Simulation summary

trigonal Li2TiF6 (#162) by PBEsol -> static dielectric constant κ 11
orthorhombic FeB (#62) by PBEsol -> a 5.318 Å, cell parameter along the b axis 2.939 Å, lattice parameter c 3.958 Å, mass density 7.156 g/cc, average nearest-neighbor distance ⟨dNN⟩ 1.955 Å, minimum interatomic distance 1.793 Å; vs measured: a = 5.505 Å (powder XRD, on the paper's own axes), density 6.75 g/cm³